DFT results

When TiFeSb (space group Pnma) is calculated with r2SCAN meta-GGA, the V/N is 17.1 A^3/atom.

We ran HSE06 hybrid DFT on Ag3AsS3 (space group R3c) and found that its calculated bandgap is 1.78 eV. Measurements on it find an optical gap of 2.01 eV (with the transitions taken as indirect, at an unstated temperature, from a Tauc plot).

When Nb3Mo7 (space group C2/m) is calculated with r2SCAN meta-GGA, the calculated bandgap is 0.00 eV.

When LuScO3 (space group P-1) is calculated with r2SCAN meta-GGA, the bulk elastic modulus is 171 GPa.

We ran r2SCAN+rVV10 on Sr3GaSb3 (space group P2_1/c) and found that its ρ is 4.93 g cm⁻³, its formation energy with respect to competing phases is -27 meV per atom and its cohesion energy is 3.53 eV atom⁻¹. Experimentally, Sr3GaSb3 (P21/c) has a density of 4.92 g/cm³ (monoclinic, from X-ray cell).

We ran r2SCAN+rVV10 on Ga2CrS4 (space group C2/m) and found that its exfoliation energy per unit area is 16.8 meV Å⁻².

When KTiON (space group Pca2_1) is calculated with r2SCAN meta-GGA, the bulk elastic modulus is 58 GPa.

We ran r2SCAN meta-GGA on Ca14YRuO4(O2)14 (space group I-4m2) and found that its V/N is 12.3 A^3/atom.

When TiMoAl2 (space group P4/mmm) is calculated with r2SCAN meta-GGA, the calculated bandgap is 0.00 eV.

When BaSr4Zn2TiN6 (space group P4/nmm) is calculated with HSE06 hybrid DFT, the calculated bandgap is 1.60 eV.

When MgZrS3 (space group R-3) is calculated with r2SCAN+rVV10, the ρ is 3.36 g cm⁻³, the formation energy with respect to competing phases is 35 meV per atom and the cohesion energy is 5.13 eV atom⁻¹.

When HgZn3S4 (space group Pmn2_1) is calculated with r2SCAN meta-GGA, the shear elastic modulus is 29 GPa and the modulus of elasticity in tension is 76 GPa.

When Rb5AuSe2 (space group I4/mcm) is calculated with DD-r2SCANH with spin-orbit coupling, the calculated bandgap is 1.39 eV.

When Th2Nb2C3 (space group C2/m) is calculated with r2SCAN meta-GGA, the magnetic moment is 0.00 μB/atom.

When LiBiSeI2 (space group P3c1) is calculated with r2SCAN+D4, the magnetic moment is 0.00 μB/atom.

We ran r2SCAN+rVV10 on Gd3Al4Si2O4N7 (space group P4bm) and found that its ρ is 5.35 g cm⁻³, its formation energy with respect to competing phases is 133 meV per atom and its cohesion energy is 6.31 eV atom⁻¹.

When Cs3CuWSeS4 (space group P2_1/m) is calculated with r2SCAN+rVV10, the shear elastic modulus is 5 GPa and the modulus of elasticity in tension is 13 GPa.

When the (001) surface of MgMnAl2 (space group P4/nmm) is calculated with r2SCAN meta-GGA, the WF is 3.86 eV.

We ran r2SCAN+rVV10 on Ba2La2Bi3 (space group P213) and found that its shear elastic modulus is 18 GPa and its modulus of elasticity in tension is 46 GPa.

We ran r2SCAN+rVV10 on Cs2SnSe2S (space group C2/m) and found that its V/N is 37.8 A^3/atom.

When Sr3SnSe4 (space group Cmmm) is calculated with r2SCAN+rVV10, the magnetic moment is 0.00 μB/atom.

We ran r2SCAN meta-GGA on Sc2Se (space group Pnma) (remark: the magnetic order is undecided) and found that its maximum local magnetic moment is 0.09 μB, its magnetisation μ0M is 0.05 T, its magnitude of the spin polarisation of the Fermi-level density of states is 13 % and its ferromagnetic stabilization energy relative to the lowest competing magnetic order is 0.0 meV per magnetic atom.

When Ba5Nb5O14 (space group P2/m) is calculated with r2SCAN meta-GGA, the bulk elastic modulus is 159 GPa.

We ran r2SCAN meta-GGA on the (021) surface of Zn2Br2ClF (space group Cmc2_1) and found that its surface energy σ is 0.10 J m⁻².

We ran HSE06 hybrid DFT on TlLaMgWO6 (space group P2_1/m) and found that its E_f is -2.48 eV atom⁻¹.

When Li3In3GeTe4Se4 (space group P-4) is calculated with r2SCAN+rVV10, the magnetic moment is 0.00 μB/atom.

We ran r2SCAN meta-GGA on ZrAsP (space group Pmma) and found that its magnetic moment is 0.00 μB/atom.

We ran the study of doping limits (r2SCAN+rVV10, against HSE06's band edges) on PbO (space group I4/mmm) and found that its p-type doping limit relative to the valence band maximum is 0.46 eV.

We ran r2SCAN+rVV10 on Zn4Be16Se19 (space group I-4) and found that its E_f is -0.86 eV atom⁻¹.

We ran r2SCAN meta-GGA on Hf2Ta6C7 (space group P4_332) and found that its magnetic moment is 0.00 μB/atom.

We ran HSE06 hybrid DFT on TlAgCd2Se4 (space group Pmn21) and found that its calculated minimum vertical gap between the valence and conduction bands is 0.74 eV and its calculated band gap with SOC is 0.64 eV.

When the (111) surface of LiCa2ZnN (space group P4/mmm) is calculated with r2SCAN meta-GGA, the WF is 3.23 eV.